DFT results

Ga5Al2As4Sb3 (R3m, no. 160)
functional: GAM
formation energy per atom: -0.07 eV atom⁻¹

KRbCaZn2Se4 (Cm, no. 8)
functional: HSE
calculated direct gap E_g,dir: 2.831 eV

CsKS (R-3m, no. 166)
functional: PET-OMAD-S (machine-learned potential)
volume per atom: 37.9 Å3/atom

TaAu (P4/mmm, no. 123)
functional: GGA-PBEsol
formation energy per atom: -0.08 eV atom⁻¹

PbGe5SiC (Pmm2, no. 25)
functional: r2SCAN+SOC
remark: doubtful: it includes the strain energy of another functional's geometry
formation energy per atom: 0.37 eV atom⁻¹

InAlSb2 (P-4m2, no. 115), +2% (001) biaxial strain, out-of-plane dimension fixed
functional: GGA-PBEsol
E(ε) − E(0): 7.473 meV atom⁻¹
mean biaxial stress (tension positive): 1.987 GPa

FePtNi2 (F222)
functional: HISS
total magnetic moment per atom: 1.42 μ_B/atom

Fe5Ir (C2/m, no. 12)
functional: rVV10
DOS within ~0.2 eV of E_F: 0.959 states/eV per atom
spin polarisation in the vicinity of the Fermi level: 10.96 %
largest atomic spin magnetic moment: 2.417 Bohr magnetons

BeCdGe2As4 (I-4, no. 82)
functional: r²SCAN
average electron effective mass: 0.21 m_e

Cs2SCl4IBr (I4mm, no. 107)
functional: HSE
formation energy per atom: -0.96 eV atom⁻¹

rock-salt CsF, under uniaxial strain of +0.8% in the [001] direction
functional: HSE06@PBE
calculated direct gap E_g,dir: 7.714 eV

Nb4N5 (I4/m, no. 87), -0.8% equibiaxial strain in (001)
functional: PET-MAD-S 1.6 (machine-learned potential)
E(ε) − E(0): 2.439 meV atom⁻¹
mean biaxial stress (tension positive): -4.527 GPa

1T-PtS2 (P-3m1, no. 164)
functional: r2SCAN+D3(BJ)
volume per atom: 18.5 Å3/atom
measured: volume 18.26 Å³/atom (diffraction)

Ti5Pt3 (P-4m2, no. 115)
functional: PET-MAD-S 1.6 (machine-learned potential)
elastic stiffness c44: 62.06 GPa
Hill-averaged Poisson ratio: 0.310
longitudinal sound velocity v_l (polycrystalline): 4.927 km/s
polycrystalline shear wave velocity: 2.586 km/s
Debye temperature from elastic wave velocities: 344.8 K

Fe4Si3Ge (Im-3m, no. 229)
functional: vdW-DF2
bulk modulus B: 176 GPa

Sr2PtO4 (Cmmm, no. 65)
functional: GGA-PBEsol
hole effective mass m_h* harmonically averaged over directions: 1.407 m_e
Voigt–Reuss–Hill shear modulus: 44.14 GPa
Hill-averaged Young's modulus: 115.2 GPa
Hill-averaged Poisson ratio: 0.304
longitudinal sound velocity v_l (polycrystalline): 5.034 km/s

Si2Se2SO (C2, no. 5)
functional: r²SCAN
average bond length from Se to its 2 closest atoms: 2.273 Å

MgPb4Te3SSe (Cm, no. 8)
functional: LC-ωPBE+SOC
alloy formation enthalpy from the C2/m parent compounds MgPb4S4Se and MgPb4Te4Se: 7.247 meV atom⁻¹

Mg2PbGePAs3 (P1)
functional: r2SCAN+rVV10
volume per atom: 26.0 Å3/atom

HgZn3Se2Te2 (P3m1, no. 156), under uniaxial strain of +3% in the [11-20] direction
functional: SevenNet-0+D3(BJ) (machine-learned potential)
volume per atom: 27.1 Å3/atom

CrSnS2 (R-3m, no. 166)
functional: HSE
remark: not the ground state
volume per atom: 21.0 Å3/atom

MgHg2ZnS4 (R3m, no. 160)
functional: PET-OMat-S (machine-learned potential)
minimum optical phonon frequency ω_min at the Γ point (imaginary modes negative): 24.04 cm^-1
lattice thermal conductivity (κ_xx + κ_yy + κ_zz)/3 at 300 K: 2.485 W m⁻¹ K⁻¹
lattice thermal conductivity perpendicular to the c axis at 300 K: 3.104 W m⁻¹ K⁻¹
κ_L along the c axis at 300 K: 1.247 W m⁻¹ K⁻¹
average κ_L at 300 K (isotopically pure): 2.523 W m⁻¹ K⁻¹

Si2MoWO10 (P-1, no. 2)
functional: r²SCAN
highest Γ-point phonon frequency of the simulation cell: 1092 cm^-1

TiVNi6 (Cmmm)
functional: GGA-PBEsol
Debye temperature from elastic wave velocities: 521.4 K

Ba2MnCo3Sb4 (C222)
functional: PET-OMat-S (machine-learned potential)
volume per atom: 23.4 Å3/atom

YSc2AlN4 (R-3m), +1.6% biaxial strain in the (10-10) plane, other dimensions held
functional: r²SCAN
remark: without LO-TO splitting
top zone-centre optical mode: 664 cm^-1

Mg3ZnO4 (Pmmm), -2.4% biaxial strain in the (001) plane
functional: PET-OMAD-S (machine-learned potential)
lattice thermal conductivity (κ_xx + κ_yy + κ_zz)/3 at 300 K: 20.93 W m⁻¹ K⁻¹
average κ_L at 300 K (isotopically pure): 21.86 W m⁻¹ K⁻¹

YZrAs (P4/nmm, no. 129)
functional: optB88-vdW
DOS within ~0.2 eV of E_F: 0.895 states/eV per atom

AgBiOSe (P4/nmm, no. 129)
functional: HSE06+D3(BJ)
formation energy per atom: -0.69 eV atom⁻¹

TiAgB (Cmcm, no. 63), -2.4% equibiaxial strain in (100)
functional: GGA-PBEsol
DOS within ~0.2 eV of E_F: 0.355 states/eV per atom
mean biaxial stress (tension positive): -7.218 GPa

CaZnGa3 (I-4m2)
functional: HSE
remark: doubtful: it includes the strain energy of another functional's geometry
formation energy per atom: -0.39 eV atom⁻¹

PtAgCuAl3 (Pmm2, no. 25)
functional: GGA-PBEsol
volume per atom: 16.9 Å3/atom